Experiment gives undoped Ca2Nb2O7 (phase not stated) a band gap of 4.3 eV (powder). Within r2SCAN meta-GGA, Rh substituting for Nb in Ca2Nb2O7 (Fd-3m) (1 in 8) is found to have a calculated widest gap near the Fermi level of 1.439 eV and a calculated gap between filled and empty levels of 0.000 eV. Within r2SCAN meta-GGA, Bi substituting for Cd (next to 4 Se) in MgCd4S3Se2 (Cm) (1 in 12) is found to have a calculated widest gap near the Fermi level of 0.996 eV and a calculated gap between filled and empty levels of 0.175 eV. Within GGA-PBEsol, a C-on-Ge substitution in GeSi₁₁ (C222) (1 of 4 replaced) is found to have a calculated widest gap near the Fermi level of 0.447 eV and a calculated gap between filled and empty levels of 0.447 eV. Within HSE06 hybrid DFT, Ga3AlN2P2 (Amm2) is found to have a calculated widest gap near the Fermi level of 0.393 eV and a calculated gap between filled and empty levels of 0.393 eV. Within CAM-B3LYP, a Ba-on-Rb substitution in ZrRb₂Br₆ (I4/m) (1 of 8 replaced) is found to have a calculated widest gap near the Fermi level of 3.322 eV, a calculated gap between filled and empty levels of 2.895 eV, a net spin moment of the cell of 1 μB and a largest spin moment on one atom of 0.178 μB. A neutral Pt-on-Se antisite defect (next to 1 Pt and 2 Ti) in PtTiS₂Se₂ (Pm) (24-site supercell) was studied in MS0, where its calculated widest gap near the Fermi level equals 0.748 eV and its calculated gap between filled and empty levels equals 0.748 eV. Within BLYP, SrHOI (C2/m) is found to have a calculated widest gap near the Fermi level of 3.944 eV and a calculated gap between filled and empty levels of 3.944 eV. Within HSE06 hybrid DFT, a neutral Pd vacancy in CaPd3S4 (Pm-3n) (32-atom cell) is found to have a calculated widest gap near the Fermi level of 0.358 eV and a calculated gap between filled and empty levels of 0.000 eV. Within GW (G₀W₀@HSE06), a Si-on-As substitution in CuTl₂AsO₄ (P2₁) (1 of 4 replaced) is found to have a calculated widest gap near the Fermi level of 3.506 eV and a calculated gap between filled and empty levels of 3.506 eV. Within HSE06 hybrid DFT, a neutral Sb vacancy (site 4 of 4) in Al₂In₅Sb₇ (P1) (28-site supercell) is found to have a calculated widest gap near the Fermi level of 0.207 eV and a calculated gap between filled and empty levels of 0.000 eV. A P-on-Se substitution in AgYSSe (P2₁) (1 of 8 replaced) was studied in vdW-DF2, where its calculated widest gap near the Fermi level equals 1.067 eV and its calculated gap between filled and empty levels equals 0.000 eV. Experiment gives Gd2O3 (C2/m) an optical gap of 5.1 eV (roughly, at an unstated temperature, by electron energy-loss spectroscopy, on a thinned polycrystal). A H-on-O substitution (site 3 of 5) in monoclinic Gd₂O₃ (1 of 18 replaced) was studied in DSH, where its calculated widest gap near the Fermi level equals 4.624 eV, its calculated gap between filled and empty levels equals 1.492 eV, its net spin moment of the cell equals 85 μB and its largest spin moment on one atom equals 7.022 μB. Within r²SCANh, a Lu-on-La substitution (6-fold site) in AgLa₃O₆ (P2/m) (1 of 12 replaced) (remark: doubtful) is found to have a calculated widest gap near the Fermi level of 2.214 eV. In experiments on undoped SiO2 (phase not stated), the band gap is 9.0 eV (300 K). A F-on-O substitution (site 1 of 3) in keatite (SiO₂) (1 of 24 replaced) was studied in r²SCAN0 (remark: doubtful), where its calculated widest gap near the Fermi level equals 4.326 eV. A neutral Se-on-Zn antisite (site 1 of 5) in Cd2Zn5S6Se (R3m) (42-atom cell) was studied in r²SCAN+rVV10, where its calculated widest gap near the Fermi level equals 1.281 eV and its calculated gap between filled and empty levels equals 1.281 eV. A S-on-O substitution in ReOCl₄ (I4) (1 of 5 replaced) was studied in evGW0@r²SCAN, where its calculated widest gap near the Fermi level equals 2.473 eV and its calculated gap between filled and empty levels equals 2.473 eV. Measurements on undoped K2CdSnS4 (monoclinic) find a band gap of 2.2 eV. A neutral S vacancy (site 1 of 2) in K2CdSnS4 (C2) (32-atom cell) was studied in r²SCAN50, where its calculated widest gap near the Fermi level equals 5.105 eV and its calculated gap between filled and empty levels equals 5.105 eV. TiWO₄ (P2₁) was studied in HSE06 hybrid DFT, where its calculated widest gap near the Fermi level equals 2.621 eV and its calculated gap between filled and empty levels equals 0.515 eV. A Na-on-Sr substitution in Ca₃SrO₄ (Pm-3m) (1 of 4 replaced) was studied in r²SCAN+D3(BJ), where its calculated widest gap near the Fermi level equals 4.114 eV and its calculated gap between filled and empty levels equals 0.000 eV. Within PBE0, Al₇InP₈ (Cm) is found to have a calculated widest gap near the Fermi level of 2.423 eV and a calculated gap between filled and empty levels of 2.423 eV. Within DD-RSH-CAM, arsenopyrite-type IrN₂ is found to have a calculated widest gap near the Fermi level of 0.913 eV and a calculated gap between filled and empty levels of 0.913 eV. A neutral Cl interstitial in Na2ScTlCl6 (R3) (40-atom cell) was studied in r²SCAN+rVV10, where its calculated widest gap near the Fermi level equals 2.589 eV and its calculated gap between filled and empty levels equals 0.446 eV. Within OFR2, a neutral Mg-on-S antisite defect (next to 3 Mg and 3 Pb) in Pb₃MgS₄ (R-3m) (32-site supercell) is found to have a calculated widest gap near the Fermi level of 0.205 eV and a calculated gap between filled and empty levels of 0.000 eV. Within AM05, Cu substituting for Ge in MgLa2GeO6 (R-3) (1 in 4) is found to have a calculated widest gap near the Fermi level of 3.248 eV and a calculated gap between filled and empty levels of 0.000 eV.